First-principles data

r2SCAN predicts that monoclinic gallium orthovanadate (space group C2/m) has a peak center of the strongest Raman line of 96 cm⁻¹, an area % of the strongest Raman peak of 37, a Raman efficiency (strongest line) of 3800 ×10⁻⁹ per cm per sr, a total Raman scattering efficiency of 10000 ×10⁻⁹ per cm per sr and an average electronic dielectric constant of 5.09.
r2SCAN gives Rb2Cr2O7 (space group C2/c) a peak center of the strongest Raman line of 980 cm⁻¹, an area % of the strongest Raman peak of 21, a Raman efficiency (strongest line) of 140 ×10⁻⁹ per cm per sr, a total Raman scattering efficiency of 660 ×10⁻⁹ per cm per sr and an average electronic dielectric constant of 2.76.
r2SCAN predicts that AgBi2SbO6 (space group R3) has a peak center of the strongest Raman line of 160 cm⁻¹, an area % of the strongest Raman peak of 22, a Raman efficiency (strongest line) of 530 ×10⁻⁹ per cm per sr, a total Raman scattering efficiency of 2500 ×10⁻⁹ per cm per sr and an average electronic dielectric constant of 5.51.
r2SCAN gives low-cristobalite gallium(III) phosphate a peak center of the strongest Raman line of 381 cm⁻¹, an area % of the strongest Raman peak of 43, a Raman efficiency (strongest line) of 74 ×10⁻⁹ per cm per sr, a total Raman scattering efficiency of 170 ×10⁻⁹ per cm per sr and an average electronic dielectric constant of 2.46. As measured, GaPO4 (P3121) has an electronic permittivity of 2.57 (optical).
r2SCAN predicts that rhombohedral Ga4B6O15 (space group R3) has a peak center of the strongest Raman line of 349 cm⁻¹, an area % of the strongest Raman peak of 19, a Raman efficiency (strongest line) of 14 ×10⁻⁹ per cm per sr, a total Raman scattering efficiency of 76 ×10⁻⁹ per cm per sr and an average electronic dielectric constant of 2.78.
r2SCAN predicts that Ag2GaAlO4 (space group I-4) has a peak center of the strongest Raman line of 449 cm⁻¹, an area % of the strongest Raman peak of 66, a Raman efficiency (strongest line) of 260 ×10⁻⁹ per cm per sr, a total Raman scattering efficiency of 400 ×10⁻⁹ per cm per sr and an average electronic dielectric constant of 4.21.
r2SCAN predicts that hexagonal NaY3SiS7 (space group P6_3) has a peak center of the strongest Raman line of 396 cm⁻¹, an area % of the strongest Raman peak of 27, a Raman efficiency (strongest line) of 360 ×10⁻⁹ per cm per sr, a total Raman scattering efficiency of 1300 ×10⁻⁹ per cm per sr and an average electronic dielectric constant of 6.27.
r2SCAN+rVV10 and r2SCAN predicts that rhombohedral P2TeSe6 (space group R3) has a peak center of the strongest Raman line of 142 cm⁻¹, an area % of the strongest Raman peak of 33, a Raman efficiency (strongest line) of 22000 ×10⁻⁹ per cm per sr, a total Raman scattering efficiency of 68000 ×10⁻⁹ per cm per sr and an average electronic dielectric constant of 10.29.
r2SCAN+rVV10 and r2SCAN gives Sr2MgP2 (space group Cmc21) a peak center of the strongest Raman line of 114 cm⁻¹, an area % of the strongest Raman peak of 30, a Raman efficiency (strongest line) of 330 ×10⁻⁹ per cm per sr, a total Raman scattering efficiency of 1100 ×10⁻⁹ per cm per sr and an average electronic dielectric constant of 6.87.
r2SCAN gives tetragonal AgBS2 (space group I-42d) a peak center of the strongest Raman line of 352 cm⁻¹, an area % of the strongest Raman peak of 22, a Raman efficiency (strongest line) of 220 ×10⁻⁹ per cm per sr, a total Raman scattering efficiency of 1000 ×10⁻⁹ per cm per sr and an average electronic dielectric constant of 7.04.
r2SCAN predicts that SrGeOS2 (space group P212121) has a peak center of the strongest Raman line of 429 cm⁻¹, an area % of the strongest Raman peak of 29, a Raman efficiency (strongest line) of 390 ×10⁻⁹ per cm per sr, a total Raman scattering efficiency of 1300 ×10⁻⁹ per cm per sr and an average electronic dielectric constant of 3.92.
r2SCAN gives C15 SrPt2 a peak center of the strongest Raman line of 150 cm⁻¹.
r2SCAN predicts that monoclinic CuCdAlS3 (space group Cm) has a peak center of the strongest Raman line of 262 cm⁻¹, an area % of the strongest Raman peak of 39, a Raman efficiency (strongest line) of 1300 ×10⁻⁹ per cm per sr, a total Raman scattering efficiency of 3300 ×10⁻⁹ per cm per sr and an average electronic dielectric constant of 6.07.
r2SCAN predicts that LaY3Sc4O12 (space group Pm) has a peak center of the strongest Raman line of 446 cm⁻¹, an area % of the strongest Raman peak of 10, a Raman efficiency (strongest line) of 37 ×10⁻⁹ per cm per sr, a total Raman scattering efficiency of 360 ×10⁻⁹ per cm per sr and an average electronic dielectric constant of 4.42.
r2SCAN+rVV10 and r2SCAN gives orthorhombic ordered Mg0.25Cd0.75Te (space group Amm2) a peak center of the strongest Raman line of 115 cm⁻¹, an area % of the strongest Raman peak of 23, a Raman efficiency (strongest line) of 44 ×10⁻⁹ per cm per sr, a total Raman scattering efficiency of 190 ×10⁻⁹ per cm per sr and an average electronic dielectric constant of 6.71.
r2SCAN gives tetragonal ZrP2S6 (space group P4_2/m) a peak center of the strongest Raman line of 387 cm⁻¹, an area % of the strongest Raman peak of 31, a Raman efficiency (strongest line) of 1600 ×10⁻⁹ per cm per sr, a total Raman scattering efficiency of 5100 ×10⁻⁹ per cm per sr and an average electronic dielectric constant of 5.64.
r2SCAN gives Bi4Si3O12 (space group I-43d) a peak center of the strongest Raman line of 96 cm⁻¹, an area % of the strongest Raman peak of 36, a Raman efficiency (strongest line) of 310 ×10⁻⁹ per cm per sr, a total Raman scattering efficiency of 860 ×10⁻⁹ per cm per sr and an average electronic dielectric constant of 3.93.
r2SCAN gives tetragonal Ag5BiF8 (space group I-4) a peak center of the strongest Raman line of 68 cm⁻¹, an area % of the strongest Raman peak of 20, a Raman efficiency (strongest line) of 55 ×10⁻⁹ per cm per sr, a total Raman scattering efficiency of 270 ×10⁻⁹ per cm per sr and an average electronic dielectric constant of 3.83.
r2SCAN predicts that Sc2P3N7 (space group P-421m) has a peak center of the strongest Raman line of 189 cm⁻¹, an area % of the strongest Raman peak of 25, a Raman efficiency (strongest line) of 150 ×10⁻⁹ per cm per sr, a total Raman scattering efficiency of 600 ×10⁻⁹ per cm per sr and an average electronic dielectric constant of 5.48.
r2SCAN gives CsGeB3O7 (space group Pna21) a peak center of the strongest Raman line of 426 cm⁻¹, an area % of the strongest Raman peak of 17, a Raman efficiency (strongest line) of 26 ×10⁻⁹ per cm per sr, a total Raman scattering efficiency of 150 ×10⁻⁹ per cm per sr and an average electronic dielectric constant of 2.52.
r2SCAN predicts that monoclinic KB21H18 (space group C2) has a peak center of the strongest Raman line of 363 cm⁻¹, an area % of the strongest Raman peak of 9, a Raman efficiency (strongest line) of 120 ×10⁻⁹ per cm per sr, a total Raman scattering efficiency of 1400 ×10⁻⁹ per cm per sr and an average electronic dielectric constant of 2.98.
r2SCAN predicts that tysonite lanthanum(III) fluoride (space group P-3c1) has a peak center of the strongest Raman line of 376 cm⁻¹, an area % of the strongest Raman peak of 17, a Raman efficiency (strongest line) of 18 ×10⁻⁹ per cm per sr, a total Raman scattering efficiency of 100 ×10⁻⁹ per cm per sr and an average electronic dielectric constant of 2.76.
r2SCAN predicts that rhombohedral Na3VO4·3H2O (space group R3) has a peak center of the strongest Raman line of 344 cm⁻¹, an area % of the strongest Raman peak of 15, a Raman efficiency (strongest line) of 61 ×10⁻⁹ per cm per sr, a total Raman scattering efficiency of 390 ×10⁻⁹ per cm per sr and an average electronic dielectric constant of 2.64.
r2SCAN gives hexagonal Zn2Sn3O8 (space group P6_3mc) a peak center of the strongest Raman line of 644 cm⁻¹, an area % of the strongest Raman peak of 31, a Raman efficiency (strongest line) of 81 ×10⁻⁹ per cm per sr, a total Raman scattering efficiency of 260 ×10⁻⁹ per cm per sr and an average electronic dielectric constant of 4.00.